SrPtZnSi2 (F222) / vdW-DF / atomic volume 20 A^3/atom
CrB-type zirconium monosilicide / PET-MAD-S 1.6 (machine-learned potential) (remark: without LO-TO splitting) / highest phonon wavenumber at q = 0 (without LO–TO splitting) 390 cm^-1
trigonal Al₂Te₃ (aluminium telluride) (No. 156) / vdW-DF / atomic volume 33 A^3/atom
Ru2PdPtO8 (Immm) / LDA / atomic volume 10 A^3/atom
monoclinic Rh₄IrPtCu₆ (No. 8) / PBEsol / theoretical bandgap energy 0.0 eV
monoclinic BiSBr (bismuth sulfide bromide) (No. 11) / GW (G0W0@PBE) / theoretical bandgap energy 2.2 eV; vs experiment: BiSBr (SbSI type, Pnma): band gap = 1.88 eV
rhombohedral Al₅N₂P₂As (No. 160), -1% uniaxial strain parallel to [1-100] / PET-OMat-S (machine-learned potential) (remark: without LO-TO splitting) / highest phonon wavenumber at q = 0 (without LO–TO splitting) 689 cm^-1
LaIrP (I41md) / PBEsol+SOC / DOS near E_F (about ±0.2 eV) 0.636 states/eV per atom
tetragonal Zr₂ZnGe (No. 123) / PBEsol / DOS near E_F (about ±0.2 eV) 0.843 states/eV per atom / mean magnitude of the group velocity on the Fermi surface 3.642 10⁵ m/s / C11 151.0 GPa / C12 103.7 GPa / C13 93.62 GPa / C33 163.2 GPa
orthorhombic Sc₂YN₃ (No. 59) / B1WC (remark: doubtful) / theoretical lowest direct bandgap 0.897 eV
rhombohedral SrAg₆F₈ (No. 148), +3% uniaxial strain parallel to [1-100] / PBEsol / c-axis lattice parameter 9.313 angstrom / mass per unit volume 6.420 g cm⁻³ / average nearest-neighbour interatomic distance 2.247 angstrom / shortest center-to-vertex distance in the F coordination polyhedron 2.222 angstrom / d_max from F to its first coordination shell 2.836 angstrom / average Poisson strain -1.381 %
FeB-type titanium monoboride / PBEsol / atomic volume 10 A^3/atom; vs experiment: volume = 10.67 Å³/atom (diffraction)
Ag2ZnSiS2Se2 (Fmm2) / PET-OMat-S (machine-learned potential) / atomic volume 23 A^3/atom
MnSbO2I (P21/m) / HSE06 (remark: not the ground state) / ΔH_f -1.3 eV per atom
trigonal In₂GaAs₃ (No. 156), in the In₂GaP₃ lattice / TASK / theoretical lowest direct bandgap 0.969 eV
Co2B (I4/mcm), +1.6% biaxial strain in the (001) plane / AM05+SOC / DOS near E_F (about ±0.2 eV) 1.201 states/eV per atom / largest atomic spin magnetic moment 0.999 Bohr magnetons / largest single-atom μ_orb (magnitude) 0.038 Bohr magnetons; vs experiment: unstrained Co2B (tetragonal CuAl2-type, I4/mcm): ordered moment = 0.8 μB (for Co)
orthorhombic Sr₂CuPdCl₈ (No. 69) / PBEsol+SOC (remark: not the ground state; doubtful: it includes the strain energy of another functional's geometry) / ΔE_mix vs. I4/mcm SrCuCl₄ and I4/mcm SrPdCl₄ -0.121 meV atom⁻¹
orthorhombic Li₂InCl₃ (No. 71) / PBEsol / hole effective mass m_h* harmonically averaged over directions 0.670 m_e / Voigt–Reuss–Hill shear modulus 12.39 GPa / polycrystalline Young's modulus (Hill) 32.58 GPa / VRH Poisson's ratio 0.315 / longitudinal sound speed in the polycrystalline material 3.898 km/s
trigonal Hf₂Co (No. 164), in the Hf₂Ru lattice / HSE06 / theoretical bandgap energy 0.0 eV; vs experiment: unstrained Hf2Co (E9_3, Fd-3m): band gap = 0 eV (a metal, no gap)
Hg2Zn3Se5 (R3m) / r2SCAN (remark: doubtful: the gap is so narrow that the bands may be inverted) / electron band mass 0.04 m_e
tetragonal InGa₂Sb₃ (No. 119), under an applied pressure of 2 GPa / PBEsol (remark: doubtful: the gap is so narrow that the bands may be crossed or inverted) / theoretical lowest direct bandgap 0.054 eV
trigonal Mg₅ZnTe₆ (No. 157) / PBEsol / mass per unit volume 4.059 g cm⁻³ / average nearest-neighbour interatomic distance 2.722 angstrom / unit-cell edge length a 7.820 angstrom / c-axis lattice parameter 7.358 angstrom / average distance from Zn to its 4 nearest neighbors 2.646 angstrom / average distance from Mg to its 4 nearest neighbors 2.788 angstrom
tetragonal MnGaGe (No. 129), ε_biax = -3.6% in the (100) plane, all other strains zero / PBEsol / lowest zone-center optical phonon frequency (negative if imaginary) 104.2 cm^-1
rhombohedral KYIn₂Br₆ (No. 146) / LDA (remark: doubtful: it includes the strain energy of another functional's geometry) / ΔH_f -1.6 eV per atom